Simulation summary

* orthorhombic Ga [Cmcm, #63]: LDA volume 17.5 Å³/atom; vs observed: volume = 18.68 Å³/atom (257 K, diffraction)
* monoclinic ThCdRb2Se4 [P2/m, #10]: HSE calculated band gap 2.33 eV
* rhombohedral FeIr4 [R-3m, #166]: PET-OMat-S (machine-learned potential) bulk modulus 252 GPa
* monoclinic Ga2Cu2STe3 [C2, #5], +1% biaxial strain in the (001) plane: r²SCAN+SOC volume 25.2 Å³/atom
* YTaN2O [Pmc21]: HSE calculated smallest direct gap 3.063 eV; vs observed: YTaN2O (alloy, Pnma): band gap = 2.1 eV (diffuse reflectance)
* trigonal Pt2Ni3Co [P3m1, #156]: EAM (force field) bulk modulus 181 GPa
* orthorhombic Ge8SiC [Imm2, #44], -3.6% biaxial strain in the (001) plane, other dimensions held: r²SCAN+D3(BJ)-ATM density of states within about 0.2 eV of the Fermi level 0.046 states/eV per atom
* monoclinic Al2La2Se3S [Cm, #8]: r²SCAN volume 24.5 Å³/atom
* BaMgBiBr [R-3m]: GGA-PBEsol volume 34.6 Å³/atom
* monoclinic Zn3Be2Se3TeS [Cm, #8]: r²SCAN formation energy -0.82 eV/atom
* monoclinic Cd2CaCs2S4 [C2/m, #12]: PET-MAD-S 1.6 (machine-learned potential) bulk modulus 28 GPa
* Ba3Mg3Sb2AsH3 [R3]: HISS bulk modulus 38 GPa